First-principles data

compound	symmetry	system	functional	remark	highest-frequency Γ mode without LO–TO splitting [1/cm]	measured
cubic Pd3Sc	Pm-3m	with the lattice vectors of TiPd3	DFT (LDA)	without LO-TO splitting	256	-
trigonal ordered Ta0.5Nb0.5C	P-3m1	-	DFT (r2SCAN)	without LO-TO splitting	619	-
orthorhombic MoW2RuC4	Pmm2	-	DFT (PBEsol)	without LO-TO splitting	741	-
trigonal Be2CaP2	P-3m1	-	DFT (PBEsol)	without LO-TO splitting	522	-
rhombohedral IrRu5	R32	-	DFT (PBEsol)	without LO-TO splitting	262	-
CsCl-type TlLa	Pm-3m	-	PET-OMAD-S (machine-learned potential)	without LO-TO splitting	78	-
LaNi2P2	I4/mmm	-	PET-OMAD-S (machine-learned potential)	without LO-TO splitting	308	-
hexagonal tantalum monophosphide	P-6m2	-	PET-OMAD-S (machine-learned potential)	without LO-TO splitting	372	TaP (I41md): highest zone-centre phonon = 411 cm⁻¹ (single crystal, Raman at room temperature)
rock-salt potassium bromide	-	at a pressure of 3 GPa	DFT (PBEsol)	without LO-TO splitting	152	KBr (Fm-3m): highest zone-centre phonon = 115 cm⁻¹ (film, far-infrared transmission)
CsCl-type LiHg	Pm-3m	-	DFT (PBEsol)	without LO-TO splitting	275	-
matlockite-type BaFBr	P4/nmm	-	PET-OMAD-S (machine-learned potential)	without LO-TO splitting	255	-
NiAgIn2	Fm-3m	-	PET-OMat-S (machine-learned potential)	without LO-TO splitting	131	-
L21 GaPd2Hf	-	-	DFT (PBEsol)	without LO-TO splitting	152	-
BaGaSnH	P3m1	on the lattice of SrGaSnH	MACE-MPA-0 (machine-learned potential)	without LO-TO splitting	1144	-
Heusler PbPd2Y	Fm-3m	-	DFT (PBEsol)	without LO-TO splitting	156	-
trigonal zinc silicon nitride	P3m1	at a pressure of 4.5 GPa	DFT (PBEsol)	without LO-TO splitting	1020	-
ZnO	F-43m	-1.2% biaxial strain in the (001) plane	DFT (PBEsol)	without LO-TO splitting	400	ZnO (P63mc): highest zone-centre phonon = 552 cm⁻¹ (the silent B1 mode, at 10 K, by inelastic neutron scattering, on a single crystal)
rock-salt YS	Fm-3m	-	DFT (LDA)	without LO-TO splitting	310	-
tetragonal NbTi2CN2	I4mm	-	PET-OMat-S (machine-learned potential)	without LO-TO splitting	669	-
LiAlSi	F-43m	+1% biaxial strain in the (110) plane	MACE-MPA-0 (machine-learned potential)	without LO-TO splitting	344	-
ScAgO2	P63/mmc	-	PET-OMAD-S (machine-learned potential)	without LO-TO splitting	672	-
tetragonal Ti2MoHfN4	I-4m2	-	PET-MAD-S 1.6 (machine-learned potential)	without LO-TO splitting	568	-
tetragonal CuPtRuNb	P4mm	-	DFT (PBEsol)	without LO-TO splitting	234	-
wurtzite magnesium selenide	P63mc	-	PET-OMAD-S (machine-learned potential)	without LO-TO splitting	284	-
galena (PbS)	Fm-3m	-	DFT (PBEsol)	without LO-TO splitting	69	highest zone-centre phonon = 65 cm⁻¹ (at 300 K)
tetragonal AlRuTi2	P4/mmm	-	SevenNet-l3i5 (machine-learned potential)	without LO-TO splitting	348	-
rhombohedral VZrN2	R-3m	-	DFT (PBEsol)	without LO-TO splitting	577	-
wurtzite boron monophosphide	-	-	DFT (PBEsol)	without LO-TO splitting	807	BP (zinc blende, F-43m): highest zone-centre phonon = 794 cm⁻¹ (300 K, Raman scattering)
NbMo3	P4/mmm	-	PET-MAD-S 1.6 (machine-learned potential)	without LO-TO splitting	228	-
cubic AlCu2Nb	Fm-3m	-	DFT (PBEsol)	without LO-TO splitting	271	-
trigonal MoTa3C2	P3m1	-	DFT (r2SCAN)	without LO-TO splitting	658	-
zinc-blende gallium monoarsenide	-	at a pressure of 2 GPa	DFT (PBEsol)	without LO-TO splitting	272	GaAs (F-43m) at ambient pressure: highest zone-centre phonon = 268.2 cm⁻¹ (far-infrared ellipsometry)